{"compound": "ordered Mg0.2Cd0.2Zn0.6S", "space_group": "R3m", "method": "GGA-PBE", "average volume per atom [Å3/atom]": 21.8}
{"compound": "Fe5AgO8", "space_group": "Pmna", "method": "PBE+U", "largest atomic spin magnetic moment [μB]": 4.240}
{"compound": "SnSi2CGe2", "space_group": "P3m1", "system": "external pressure of 8 GPa", "method": "CHGNet 0.3.0 (machine-learned potential)", "average volume per atom [Å3/atom]": 16.2}
{"compound": "CdSn3O4", "space_group": "P4mm", "method": "rev-vdW-DF2", "average volume per atom [Å3/atom]": 17.2}
{"compound": "IrCo2NiAl4", "space_group": "P4/mmm", "method": "GGA-PBEsol", "average volume per atom [Å3/atom]": 12.0}
{"compound": "Ti2LaNaO6", "space_group": "I-42m", "method": "GGA-PBEsol", "cell length a [Å]": 5.405, "cell length c [Å]": 7.797, "crystal density [g/cm^3]": 5.156, "mean distance to the closest neighbouring atom [Å]": 2.055, "shortest La–neighbor distance in the first coordination shell [Å]": 2.461, "longest La–neighbour distance in the first coordination sphere [Å]": 2.702}
{"compound": "In2CaSe4", "space_group": "I-4", "method": "GGA-PBE", "formation energy per atom [eV atom⁻¹]": -0.94}
{"compound": "Zn2La", "space_group": "P6/mmm", "system": "under +2.25% shear between [1-100] and [0001]", "method": "GGA-PBEsol", "remark": "without LO-TO splitting", "highest Γ-point phonon frequency [1/cm]": 168}
{"compound": "Pd2InBi", "space_group": "Pmn21", "method": "PET-OMAD-S (machine-learned potential)", "Hill-averaged shear modulus GH [GPa]": 28.61, "isotropic Young's modulus in the Voigt–Reuss–Hill (VRH) scheme [GPa]": 78.72, "Poisson's ratio from the Hill-averaged bulk and shear moduli": 0.376, "polycrystalline longitudinal elastic wave velocity vl [km/s]": 3.538, "transverse acoustic velocity vT in polycrystalline form [km/s]": 1.579, "elastic-constant Debye temperature TD [K]": 197.4}
{"compound": "GaMg14Li", "space_group": "Amm2", "method": "GGA-PBE", "mean density of states in a window of roughly ±0.4 eV centred on EF [states/eV per atom]": 0.384}
{"compound": "CoPt2NiSi4", "space_group": "Pm", "method": "MACE-MPA-0 (machine-learned potential)", "bulk modulus B0 [GPa]": 176}
{"compound": "wurtzite ZnS", "system": "uniaxial [11-20] strain of +2.4%, laterally clamped", "experimental value": "unstrained ZnS (F-43m): highest zone-centre phonon = 276.9 cm⁻¹ (inelastic neutron scattering at room temperature)", "method": "GGA-PBEsol", "remark": "without LO-TO splitting", "highest Γ-point phonon frequency [1/cm]": 328}
{"compound": "ordered In0.5Al0.5P0.25As0.75", "space_group": "Pm", "method": "r²SCAN", "remark": "doubtful: it includes the strain energy of another functional's geometry", "formation energy per atom [eV atom⁻¹]": -0.51}
{"compound": "Al2FeLa3O9", "space_group": "P4/mmm", "system": "(001) biaxial strain, ε = +1.6%", "method": "PET-OMat-S (machine-learned potential)", "average volume per atom [Å3/atom]": 11.5}
{"compound": "AlB3As4", "space_group": "P-6m2", "method": "PBE+D3(BJ)", "effective mass of electrons [mₑ]": 0.30}
{"compound": "L12 ScPd3", "space_group": "Pm-3m", "method": "GGA-PBEsol", "mean density of states in a window of roughly ±0.2 eV centred on EF [states/eV per atom]": 0.666, "average electron speed at the Fermi level [10⁵ m/s]": 3.628, "Hill-averaged shear modulus GH [GPa]": 71.34, "isotropic Young's modulus in the Voigt–Reuss–Hill (VRH) scheme [GPa]": 187.6, "single-crystal elastic constant C11 [GPa]": 229.2, "single-crystal elastic constant C12 [GPa]": 138.6}
{"compound": "MoTe2", "system": "sheet, +3% biaxial strain in its plane", "method": "LDA", "calculated band gap [eV]": 0.00}
{"compound": "Ni6MoNb", "space_group": "P-6m2", "method": "LDA", "average volume per atom [Å3/atom]": 11.4}
{"compound": "stannite SnMnCu2Se4", "space_group": "I-42m", "method": "GGA-PBE", "formation energy per atom [eV atom⁻¹]": -0.26}
{"compound": "CoRh", "space_group": "P4/mmm", "method": "SevenNet-l3i5 (machine-learned potential)", "ΔE relative to the R-3m configuration [meV/atom]": -34.90}
{"compound": "ordered Ge0.25Si0.75", "space_group": "R3m", "system": "(0001) biaxial strain, ε = +2.4%", "method": "Tersoff (force field)", "lowest optical phonon frequency at Γ (imaginary shown as negative) [1/cm]": 138.3}
{"compound": "PbGe2SiO8", "space_group": "C2", "system": "+0.5% uniaxial strain parallel to [100]", "method": "GGA-PBE", "remark": "doubtful", "mh* (harmonic average over directions) [mₑ]": 4.427}
{"compound": "HfAl2Ba3O8", "space_group": "Cm", "method": "HSE", "calculated band gap [eV]": 4.30}
{"compound": "ordered In0.25Ga0.25Al0.5N", "space_group": "I-4", "method": "GGA-PBEsol", "average volume per atom [Å3/atom]": 11.8}
{"compound": "SnGeSi", "space_group": "Imm2", "system": "+1.6% biaxial strain in the (100) plane", "method": "GGA-PBEsol", "average volume per atom [Å3/atom]": 25.8}
{"compound": "TiSnPb2O6", "space_group": "Fm-3m", "method": "LDA+U", "effective mass of electrons [mₑ]": 0.28}
{"compound": "SnO2", "system": "sheet", "method": "LDA", "calculated minimum direct energy gap [eV]": 3.245}
{"compound": "MoMnP2", "space_group": "P-6m2", "system": "external pressure of 3 GPa", "method": "HSE", "largest atomic spin magnetic moment [μB]": 2.625}
{"compound": "CuAu-ordered In0.5Ga0.5P", "method": "WC", "average volume per atom [Å3/atom]": 23.1}
{"compound": "In4AsN3", "space_group": "P-43m", "system": "-1.5% uniaxial strain along [001]", "method": "GFN1-xTB (tight binding)", "ΔE vs. the undeformed cell [meV/atom]": 0.651, "uniaxial normal stress (compression negative) [GPa]": -0.703}
{"compound": "NiAs-type MoN", "space_group": "P6_3/mmc", "method": "PW91", "mean density of states in a window of roughly ±0.2 eV centred on EF [states/eV per atom]": 0.493, "average electron speed at the Fermi level [10⁵ m/s]": 6.770}
{"compound": "CdSiN2", "space_group": "R3m", "system": "in the unit cell of ZnSiN2", "method": "PET-OMAD-S (machine-learned potential)", "lowest optical phonon frequency at Γ (imaginary shown as negative) [1/cm]": -66.53}